Pb3S2Se (001) (Immm, no. 71) (19.0 Å thick film) was studied in DFT-PBEsol, where its electron work function equals 4.20 eV.

Within r2SCAN+rVV10, η-Sn4Au (001) (Ccce, no. 68) (9.8 Å thick film) (remark: doubtful: it includes the strain energy of another functional's geometry) is found to have a surface energy per unit area of 0.65 J m⁻².

I_Te (next to 1 Hf and 2 Ta) in TaHfTe4 (P2/m, no. 10) (12.5% I substitution) was studied in rev-vdW-DF2 (remark: doubtful: the cells may differ in a second way, such as a distortion that only some of them made, so their differences needn't come from the stated change), where its D(E) averaged from about 0.4 eV below to about 0.4 eV above EF equals 0.484 states/eV per atom.

Within SCAN, a neutral Cu vacancy (site 1 of 3) in AuCuSn2 (R3) (24-atom cell, from the pure elements) (remark: doubtful: it includes the strain energy of another functional's geometry) is found to have an energy of formation of 0.35 eV.

The (010) surface of GeSiO4 (Cmmm) (9.2 Å film) was studied in r2SCAN+D3(BJ), where its surface energy per unit area equals 1.62 J m⁻².

Experimentally, bulk SiO2 (phase not stated) has a band gap of 9.0 eV (300 K). The (001) face of moganite (SiO2) (C2/c, no. 15) (13.7 Å thick film) was studied in HSE06@PBE, where its computed band gap equals 4.03 eV.

Within PBE+D3(BJ), F_i^× in ordered WS0.5Se1.5 (P-6m2, no. 187) (vs. pure elements, 36 atoms/cell) is found to have an energy of formation of 1.26 eV.

Within DFT-HSE06, an atomically thin sheet of ordered GeTe0.5Se0.5 is found to have a computed band gap of 1.39 eV.

Within DFT-PBE, a neutral Pb-on-Te antisite (next to 5 Pb and 1 Sn) in SnPbTe2 (P4/nmm) (32-atom cell) (remark: doubtful) is found to have a total spin moment ms of the cell of 0.314 Bohr magnetons and a maximum local spin moment of 0.128 Bohr magnetons.

Experiment gives SnO (P4/nmm) an ionisation energy of 4.65 eV (film, p-type, measured in air, photoelectron spectroscopy in air). A sheet of α-SnO (P4/nmm) (3 layers) was studied in DFT-r2SCAN, where its IP equals 4.37 eV.

When Mg0.5Zn0.5 (oP4 (AuCd type), Pmma) is measured, the band gap is 0 eV (a metal, no gap). Within WC, ordered Mg0.5Zn0.5 (Pmmn, no. 59) is found to have a computed band gap of 0.00 eV.

Experiment gives bulk K (Im-3m) a band gap of 0 eV (a metal, no gap). Within RPBE, K (111) (Im-3m, no. 229) (16.8 Å thick film) is found to have a computed band gap of 0.00 eV.